Computed values

compound, space group, method, remark, Debye temperature from elastic constants [K], experimental value
NaScHgCd, #99, PBEsol, -, 194.2, -
ordered NaBr₀.₂₅Cl₀.₇₅, #221, PBE, -, 270.7, -
Sc₂AlRu, #123, r2SCAN, -, 454.1, -
Sr₆AlGaN₆, #174, r2SCAN, -, 371.1, -
Cd2Zn3S3Se2, R3m, LDA, -, 263.9, -
Li₂HgI₄, #111, PBE+D3(BJ), -, 112.2, -
Co₃NiPd₄, #166, SevenNet-0 (machine-learned potential), -, 334.8, -
ordered PbSe₀.₅S₀.₅, #123, AM05, -, 214.8, -
PbSbAsO₆, #149, MACE-MPA-0 (machine-learned potential), -, 370.3, -
Mg₄SnGeSi₂O₁₂, #1, SevenNet-l3i5 (machine-learned potential), -, 467.8, -
Al₄ZrTiO₁₀, #38, rigid-ion Morse (force field), -, 682.4, -
YCuZn2, Fm-3m, MACE-MPA-0 (machine-learned potential), -, 180.2, -
VNbC₂, #12, PET-OMAD-S (machine-learned potential), -, 727.8, -
Mg2SnZnO4, Cmmm, SevenNet-l3i5 (machine-learned potential), -, 375.2, -
ordered HgTe₀.₅S₀.₅, #115, PBEsol, -, 133.1, -
L12 Pd3Pt, Pm-3m, EAM (force field), -, 279.3, -
Fe₃Co₃PdPt₂Ni₃, #6, EAM (force field), -, 300.2, -
ordered GaAs₀.₂Sb₀.₈, #44, PBE, doubtful, 259.1, -
MgSiO₃, #12, PBEsol, -, 773.0, "MgSiO3 (Pbca): Debye temperature = 732 K (single crystal, from elastic constants, mean sound speed from measured single-crystal elastic constants)"
AlB3P2As2, R3m, LDA, -, 669.8, -
Ti₂TaNi₃Ge₃, #38, PET-OMat-S (machine-learned potential), -, 383.7, -
SnGeSi2O8, P1, rigid-ion Morse (force field), -, 277.1, -
Cu2AlInSe4, I-4, PBE, -, 254.4, -
ScIn₂Al₃N₆, #8, PET-OMat-S (machine-learned potential), -, 556.2, -